Simulation summary

Q: What does r²SCAN give for As6GaIn4Sc in Pmm2?
A: The volume is 27.5 Å³/atom.

Q: What does r2SCAN-L give for CaFLiSe in P4/nmm?
A: The volume is 16.8 Å³/atom.

Q: What does HSEsol give for Heusler Co2FeGe?
A: The volume is 11.3 Å³/atom.

Task: estimate the GGA-PBEsol result for BiEu2Sb2 in Immm.
Answer: volume 29.7 Å³/atom

Task: estimate the HSE06+D3 result for C16H4F6P2Te2 in P-1.
Answer: volume 13.8 Å³/atom

Q: What does HSE give for ScInGaAlSe6 in R3?
A: The volume is 24.4 Å³/atom.

Q: What does GGA-PBEsol give for CLaRu2Zn2 in P4/mmm?
A: The volume is 15.4 Å³/atom.

Q: What does rev-vdW-DF2 give for Bi2S4Zn in P-3m1?
A: The volume is 26.5 Å³/atom.

Q: What does r2SCAN-L give for Se3Sn in P4/nmm (remark: doubtful: it relaxed to a cell whose proportions differ from the given one's by over 8%)?
A: The volume is 26.5 Å³/atom.

Task: estimate the revTPSS result for PdPtTi6 in Pm-3.
Answer: volume 15.6 Å³/atom

Q: What does DFT-LDA give for Hf6CoGa2 in P-62m (at 8 GPa)?
A: The volume is 17.0 Å³/atom.

Task: estimate the r²SCAN result for Ba2O6RuTi in P4/mmm.
Answer: volume 12.7 Å³/atom

Q: What does DFT-LDA give for Mo2S8SnZr in P2/m (at p = 4 GPa)?
A: The volume is 17.5 Å³/atom.

Q: What does SevenNet-0 (machine-learned potential) give for BaF6Ir in R-3m?
A: The volume is 15.6 Å³/atom.
When BaF6Ir (R-3) is measured, the volume is 14.38 Å³/atom (293 K, diffraction).

Task: estimate the r²SCAN result for BaGeHgSr in F-43m.
Answer: volume 32.1 Å³/atom

Q: What does SevenNet-0 (machine-learned potential) give for C2MoSi in P-4m2 (at p = 7.5 GPa)?
A: The volume is 11.2 Å³/atom.

Q: What does r²SCAN give for trirutile O6V2W (-0.75% [100] uniaxial strain)?
A: The volume is 10.5 Å³/atom.
Measurements on unstrained O6V2W (P42/mnm) find a volume of 10.54 Å³/atom (diffraction).

Q: What does GGA-PBEsol give for Ba3Bi4Cu2Mg2 in P-3m1 (ε_biax = +2% in the (0001) plane)?
A: The volume is 31.9 Å³/atom.

Task: estimate the GGA-PBEsol result for B20 GeMn (+3% [001] uniaxial strain).
Answer: volume 13.0 Å³/atom

Q: What does PET-MAD-S 1.6 (machine-learned potential) give for PPt in R-3m (ε_biax = -3% in the (0001) plane)?
A: The volume is 16.7 Å³/atom.

Task: estimate the DFT-LDA result for NbCu2CoAl2 in Pmma (-1% uniaxial strain along [010]).
Answer: volume 12.5 Å³/atom

Q: What does HSE give for S4TaV in P2/c?
A: The volume is 18.2 Å³/atom.

Q: What does r2SCAN+rVV10 give for BiGe2Sc3Te8 in Pm (+1.5% [010] uniaxial strain)?
A: The volume is 30.6 Å³/atom.

Q: What does PET-OMat-S (machine-learned potential) give for Sb3Sc3TeY in Amm2?
A: The volume is 26.6 Å³/atom.

Task: estimate the GGA-PBEsol result for La3LuSc2O9 in P3m1.
Answer: volume 13.7 Å³/atom

Q: What does SevenNet-l3i5 (machine-learned potential) give for Cu2O in P42/mnm?
A: The volume is 11.8 Å³/atom.
Experimentally, Cu2O (Pn-3m) has a volume of 12.97 Å³/atom (diffraction).

Q: What does HSE give for O6Pt3Tc in Cmmm (ε_biax = +3% in the (010) plane)?
A: The volume is 11.6 Å³/atom.

Task: estimate the GGA-PBEsol result for Li8Pt in I4/mmm.
Answer: volume 16.6 Å³/atom

Task: estimate the GGA-PBEsol result for BiNa2Rb in Pmmn.
Answer: volume 37.5 Å³/atom

Q: What does SevenNet-0 (machine-learned potential) give for Ce2OSn in P4/nmm?
A: The volume is 24.2 Å³/atom.

Task: estimate the r2SCAN+D3(BJ) result for IInSe in P3m1.
Answer: volume 31.2 Å³/atom
As measured, IInSe (I41/a) has a volume of 36.45 Å³/atom (diffraction).

Q: What does GGA-PBEsol give for NiV in P4/nmm?
A: The volume is 11.6 Å³/atom.